W2O2Te3Se4Cl8 (Cc): theory against experiment

Volume. Calculations give 25.73 Å³/atom with r2SCAN+U+rVV10 and 25.73 Å³/atom with r2SCAN+rVV10. Measurements give 25.97 Å³/atom (diffraction).